crystal, symmetry, observed, functional, volume [Å^3/atom]
LaPoBr, Pnma, -, r²SCAN+rVV10, 31
La2Pt9Ga16, Immm, -, r2SCAN meta-GGA, 17
V7S8, C2, -, r2SCAN meta-GGA, 16
LiPbBrF2, Cmcm, -, r2SCAN meta-GGA, 19
MoP2O7, C2, MoP2O7 (Pa-3): volume = 12.53 Å³/atom (diffraction), r²SCAN+U, 12
Ca4Au2Ge, R-3m, -, r2SCAN meta-GGA, 27
MnCoAl5, P4/mmm, -, r2SCAN meta-GGA, 15
Y2Ni3Si, R-3m, -, r2SCAN meta-GGA, 15
LaHfGa, P4/nmm, -, r2SCAN meta-GGA, 26
Ba2SrIn, I-4, -, r2SCAN meta-GGA, 49
RbNdTeSe, R3m, -, r²SCAN+rVV10, 35
CrRhAsO6, P-31c, -, r²SCAN+U, 10
KEuSiS4, P21/m, "KEuSiS4 (P21): volume = 24.64 Å³/atom (170 K, diffraction)", r2SCAN meta-GGA, 25
Lu3Ru2Cu, P4/mmm, -, r2SCAN meta-GGA, 19
KNa4CuO2Se, P4/mmm, -, r2SCAN meta-GGA, 21
NaGdCu2F8, I422, -, r2SCAN meta-GGA, 13